r²SCAN predicts that Tl3Mg2US6 in C2/m has an energy above hull (E_hull) of 0.0 meV per atom, an atomisation energy per atom of 3.96 eV per atom, a mass per unit volume of 6.29 g/cm³ and a SOC-corrected formation energy of -1.195 eV per atom.
r2SCAN+rVV10 shifted to the HSE06 gap predicts that RbNaAl₂Br₈ in R3̄ has a zero-frequency electronic refractive index of 1.74, an electronic dielectric constant of 3.04, an index of refraction at 589 nm of 1.77, a static electronic birefringence of 0.008, a birefringence Δn at 589 nm of 0.009 and a V-number of 37.
r2SCAN+U+rVV10 gives Tl₃CdMn₂Cl₉ in P3̄m1 an electron effective mass in the ab plane of 0.38 mₑ and an electron effective mass me* along the c direction of 0.44 mₑ.
r²SCAN predicts that Na4Zr2Ge3O12 in R-3c has a volume of 13.8 Å³ per atom. In the lab, Na4Zr2Ge3O12 (R-3) shows a volume of 13.77 Å³/atom (diffraction).
r2SCAN + SOC gives C₁₀H₁₃N₃O₆ in P1 a valence-band spin-splitting energy of 1 meV and a spin-splitting energy ΔE (CB) of 0.00 meV.
r²SCAN predicts that Ca₂Co₁₂P₇ in P6̄ has a volume dependence of the magnetic moment, ∂ln m/∂ln V of 1.37 and a bulk modulus of 182 GPa.
r2SCAN+U predicts that BaMnRuO6 in P312 has an EFG Vzz (Ba) of -9.81 ×10²¹ V/m², a Ba quadrupolar asymmetry parameter ηQ of 0.23, an unsigned quadrupole coupling constant (QCC) of Ba of 56.0 MHz, a frequency of the uppermost Ba NQR line of 28.2 MHz, an EFG Vzz (Mn) of 3.19 ×10²¹ V/m² and a Mn quadrupolar asymmetry parameter ηQ of 0.34.
r²SCAN gives Ba2BiGaO6 in Fm-3m a Ga 4s PDOS per atom integrated over occupied states of 0.5, a DOS-weighted average of E − EF over occupied Ga 4s states of -6.06 eV, a Ga 4p PDOS per atom integrated over occupied states of 0.7, a DOS-weighted average of E − EF over occupied Ga 4p states of -3.67 eV, an O 2p PDOS per atom integrated over occupied states of 5.1 and a DOS-weighted average of E − EF over occupied O 2p states of -1.64 eV.
r²SCAN predicts that NiGaAs in F-43m has a shortest Ni–As bond length of 2.46 Å and a shortest Ni–Ga bond length of 2.46 Å.
r2SCAN+rVV10 predicts that Cu2Ga2Te3S in C2 has an unsigned quadrupole coupling constant (QCC) of Ga of 3.50 MHz, a frequency of the uppermost Ga NQR line of 1.96 MHz, an EFG Vzz (S) of -6.78 ×10²¹ V/m², a S quadrupolar asymmetry parameter ηQ of 0.90, an unsigned quadrupole coupling constant (QCC) of S of 11.4 MHz and a frequency of the uppermost S NQR line of 6.41 MHz.
r2SCAN shifted to the HSE06 gap gives CuSb(PO₄)₂ in P2₁/m an index of refraction at 589 nm along a principal axis tilted 4° from b of 0.09, a principal refractive index at 589 nm (axis inclined 38° to c) of 1.43 and a 589 nm refractive index along an indicatrix axis inclined at 43° to a of 1.67.
r2SCAN+rVV10 gives Ba2YTaS6 in R-3m an energy above hull (E_hull) of 99 meV per atom, an atomisation energy per atom of 5.53 eV per atom, a mass per unit volume of 4.69 g/cm³ and a SOC-corrected formation energy of -1.971 eV per atom.